{"compound": "LiGaI3", "space_group": "P21/m", "method": "HSE06", "calculated Eg [eV]": 3.26}
{"compound": "CaPd6In5", "space_group": "Cmmm", "method": "r²SCAN", "calculated Eg [eV]": 0.00}
{"compound": "HfZr2Ni4Bi2Sb2", "space_group": "I-42m", "method": "HSE06", "calculated Eg [eV]": 0.77}
{"compound": "ordered Mg0.5Zn0.5Ni2", "space_group": "F-43m", "method": "r²SCAN", "calculated Eg [eV]": 0.00}
{"compound": "CaCo2GeSi", "space_group": "I4mm", "method": "r²SCAN", "calculated Eg [eV]": 0.00}
{"compound": "NaZn2GaSe4", "space_group": "I-42m", "method": "HSE06", "calculated Eg [eV]": 2.43}
{"compound": "BaSr2Ga2Ge2", "space_group": "Immm", "method": "r²SCAN", "calculated Eg [eV]": 0.00}
{"compound": "Ni3Zn3Ge", "space_group": "R-3m", "method": "r²SCAN", "calculated Eg [eV]": 0.00}
{"compound": "ordered Sn0.25Ge0.75S", "space_group": "Pm", "measured": "Sn0.25Ge0.75S (Pnma): band gap 1.4 eV (nanostructure, diffuse reflectance)", "method": "HSE06", "calculated Eg [eV]": 1.51}
{"compound": "CsPt(SO4)2", "space_group": "P-1", "method": "HSE06", "calculated Eg [eV]": 1.73}
{"compound": "Ba2SiP3", "space_group": "Cmce", "method": "HSE06", "calculated Eg [eV]": 0.00}
{"compound": "La11Fe4Ge6", "space_group": "C2/m", "method": "r²SCAN", "calculated Eg [eV]": 0.00}